Formula	Symmetry	Case	Functional	Remark	Mean atomic volume [A^3/atom]	experimental value
Ba2Ag2SeTeF2	No. 99	-	PBEsol	-	22.7	-
GaIn3As4	P2/m	at 6 GPa	LDA	-	20.1	-
Sc2GeTe	No. 166	-	PET-MAD-S 1.6 (machine-learned potential)	-	23.3	-
Mg2AgGaTe4 (magnesium silver gallium telluride)	No. 121	+3% uniaxial strain along [001]	PET-OMAD-S (machine-learned potential)	-	31.9	-
intermetallic Cu2Al3	No. 164	-	r2SCAN+SOC	-	14.5	-
intermetallic Ru2Pt	No. 155	-	PET-OMat-S (machine-learned potential)	-	14.4	-
beta-gallium(III) oxide	-	-0.8% uniaxial strain along [100]	PET-MAD-S 1.6 (machine-learned potential)	-	10.5	unstrained Ga2O3 (C2/m): volume = 10.44 Å³/atom (273 K, diffraction)
RuO2	P42/mnm	-0.75% biaxial strain in the (001) plane	GFN1-xTB (tight binding)	-	10.5	unstrained RuO2 (P42/mnm): volume = 10.45 Å³/atom (diffraction)
intermetallic Ni5Au	No. 123	-	EAM (force field)	-	12.0	-
WO3	Pbcn	at 6 GPa	HSE06	-	12.5	WO3 (P21/c) at ambient pressure: volume = 13.22 Å³/atom (diffraction)
intermetallic Co5Al2In	No. 139	-	HSE06	doubtful	13.4	-
Ca6ZrSe8	Fm-3m	at 4 GPa	PBEsol	-	24.4	-
Ta2Ge3	I4/mmm	-	PET-OMat-S (machine-learned potential)	-	16.7	-
Cu2HgSnS4 (copper mercury tin sulfide)	No. 121	-	r²SCAN	-	21.3	-
intermetallic Ti2AuNiAl2	No. 187	-	r²SCAN	-	15.1	-
Cs3ClBr2	No. 164	-	MACE-MPA-0 (machine-learned potential)	-	47.4	-